Stillinger-Weber (force field) run on CdZn4SSe4 (space group R3m, rhombohedral), ε_[0001] = -1.5%, uniaxial finished: volume = 23.0 Å³/atom
DFT-r2SCAN run on MoPtS4 (space group P-6m2, hexagonal) (remark: doubtful: it includes the strain energy of another functional's geometry) finished: energy of formation = -0.34 eV/atom
PBE+U run on ilmenite MnNiO3 (space group R-3, rhombohedral) finished: largest spin moment on one atom = 3.050 μB; vs lab value: ordered moment = 2.2 μB (for Mn, neutron diffraction)
HSE06@PBE run on alpha-MoTe2 finished: calculated band gap = 1.06 eV; vs lab value: band gap = 0.96 eV (2H (alpha), 77 K, scanning tunneling spectroscopy)
DFT-PBE run on MoWO6 (space group P4mm, tetragonal), ε_[100] = +1.5%, uniaxial finished: volume = 14.4 Å³/atom
DFT (LDA) run on orthorhombic SiS2 (space group Ibam), at 2 GPa finished: mean electron mass = 0.70 m_e
PBE+U run on GdMoC2 (space group Pnma) finished: net moment = 0.00 μB/atom
SevenNet-0+D3(BJ) (machine-learned potential) run on LiBaCl3 (space group Pm-3m, cubic) finished: volume = 23.0 Å³/atom